## Au<sub>8</sub>Pt<sub>2</sub>NbTa [C2/m]
rev-vdW-DF2 results
DOS within ~0.4 eV of E<sub>F</sub>: 0.704 states/eV per atom

## AlZnRh<sub>2</sub> [Fm-3m], [001] axis strained uniaxially by +1%
HISS results
volume per atom: 13 Å^3/atom

## SrRhGeSi2 [I4mm]
SCAN+rVV10 results
DOS within ~0.2 eV of E<sub>F</sub>: 0.346 states/eV per atom

## SiH3I [Pmn21]
PET-MAD-S 1.6+D3(BJ) (machine-learned potential) results
remark: without LO-TO splitting
highest phonon wavenumber at q = 0 (without LO–TO splitting): 2306 cm-1

## Gd2MnCo2 [Immm]
GGA-PBEsol results
lattice parameter a: 3.921 Å
cell length b: 5.193 Å
c: 8.453 Å
calculated density: 9.402 g/cm³
avg. NN distance r<sub>NN</sub>: 2.564 Å

## Ti<sub>2</sub>SiC [R3m]
LDA results
calculated band gap: 0.0 eV

## Ca3GaO [Pm-3m], +1.6% biaxial strain in the (001) plane, other dimensions held
HSE results
DOS within ~0.2 eV of E<sub>F</sub>: 0.512 states/eV per atom
strain energy E<sub>s</sub>: 4.512 meV/atom
mean in-plane stress σ<sub>∥</sub> (positive = tensile): 1.943 GPa

## AlIn<sub>2</sub>Zr [I4/mmm], constrained to the ZrIn<sub>2</sub>Ga lattice
PBEsol+SOC results
calculated band gap: 0.0 eV

## Pb2ZnSe3 [Cc]
GGA-PBEsol results
lowest optical phonon frequency at Γ (imaginary shown as negative): 21.78 cm-1

## TaNaO<sub>2</sub> [P6<sub>3</sub>/mmc]
r²SCAN results
formation energy: -2.4 eV/atom

## AlPt<sub>2</sub>Mg [P4/mmm]
GGA-PBEsol results
DOS within ~0.2 eV of E<sub>F</sub>: 0.238 states/eV per atom
Hill-averaged shear modulus G<sub>H</sub>: 76.06 GPa
Hill-averaged Young's modulus: 199.2 GPa
C<sub>11</sub>: 258.9 GPa
C<sub>12</sub>: 123.0 GPa
C<sub>13</sub>: 144.6 GPa

## beta-Mg<sub>2</sub>Si, (111) biaxial strain, ε = -2%
SevenNet-0 (machine-learned potential) results
volume per atom: 21 Å^3/atom
lab value: unstrained Mg2Si (Fm-3m): volume 21.34 Å³/atom (diffraction)